Simulation summary

Formula  Symmetry  System  Method  Remark  Average volume per atom [Å3/atom]  lab value
LiRhIn2  Fm-3m  -  MACE-MPA-0 (machine-learned potential)  -  17.4  -
HgCaAs  No. 2  -  HSE06  -  25.9  -
Ag₆N₂O₆SeS  No. 146  -  AM05  -  14.8  -
AlB2P2As  Imm2  at 2.5 GPa  SevenNet-0 (machine-learned potential)  doubtful: it relaxed to a cell whose proportions differ from the given one's by over 8%  14.6  -
SnCdPAs  No. 24  +1% (100) biaxial strain  HISS  -  26.6  -
Ga₂In₃P₂Sb₃  No. 160  under uniaxial strain of -1% in the [0001] direction  HSE06  -  28.7  -
NaInSeTe  I212121  -  r²SCAN  -  33.9  -
In3AlP3Sb  Pmm2  -  r2SCAN50  -  25.7  -
SnIn₂SrO₆  No. 146  -  HSE06  -  13.5  -
Ru₂W₃NbC₃  No. 156  -  r²SCAN  -  12.5  -
Heusler FeCo2Ge  Fm-3m  -  HSE06  -  11.7  -
NaSbTe2  R-3m  -  r²SCAN  -  31.7  -
La2CuGaSb  P4/mmm  -  r2SCAN+rVV10  -  27.6  -
Sc₇YSr₄O₁₆  No. 6  P = 2 GPa  PET-OMAD-S (machine-learned potential)  -  12.4  -
NiYAs  No. 194  -  PBEsol  -  17.7  -
AuCsSe  No. 63  -  PBEsol  -  35.4  volume 35.34 Å³/atom (diffraction)
SnIn₃Ag₂  No. 42  -  r2SCAN-L  -  23.2  -
ordered Ir₃Si₀.₅Ge₀.₅  No. 121  -  r²SCAN  -  14.0  -
Zn₂CuSi  No. 25  -  PBEsol  -  13.5  -
Ge2Te3  R-3m  -  rev-vdW-DF2  -  27.5  -
Zn₂IrSr  No. 160  -  r²SCAN  -  22.1  -
Y₃Sc₄N₇  No. 71  -  r²SCAN  -  12.8  -
PbAg2SiS3Se  P1  -  HSE06  -  23.7  -
Ca₂C  No. 225  -  PET-OMat-S (machine-learned potential)  -  20.5  -